First-principles data

Crystal & Symmetry & System & Functional & Remark & Result & measured \\
\hline
AgCuIn2Se4 & I-42m & (100) surface, 11.8 Å film & r2SCAN meta-GGA & - & computed band gap 0.5 eV & AgCuIn2Se4 (alloy, I-42d): band gap 1.09 eV (film, 300 K, optical transmission) \\
MgZn$_5$SeTe$_5$ & P1, #1 & Ga substitutional on Zn (GaZn) (site 1 of 5), 1 in 10 & PET-OMat-S (machine-learned potential) & - & substitution energy 0.9 eV & - \\
BaGaAlS4 & P4/nbm & - & r2SCAN meta-GGA & - & electron effective mass 0.40 m_e & - \\
3R-silver indium oxide & - & Au substitutional on In (AuIn), 1 in 7 & r2SCAN meta-GGA & doubtful & substitution energy 5.4 eV & - \\
La$_2$YSn & P4/mmm, #123 & neutral vacant Y site (VY), 32-atom cell & r2SCAN meta-GGA & - & mean outward shift of the defect site's first shell of neighbours -0.102 Å; largest shift of a host atom 0.235 Å & - \\
NbW$_4$Mo$_5$ & P4/mmm, #123 & neutral antisite Mo on the Nb sublattice (MoNb), 40-atom cell & r2SCAN meta-GGA & - & mean outward shift of the defect site's first shell of neighbours -0.019 Å; largest shift of a host atom 0.020 Å & - \\
InBiTe$_2$ & R3m, #160 & (11-20) surface, 8.8 Å film & DFT (PBEsol) & - & surface energy 0.3 J/m2 & - \\
Fe$_5$Co$_4$Si$_3$ & Imm2, #44 & - & r2SCAN meta-GGA & - & magnetic moment 1.3 μB/atom & - \\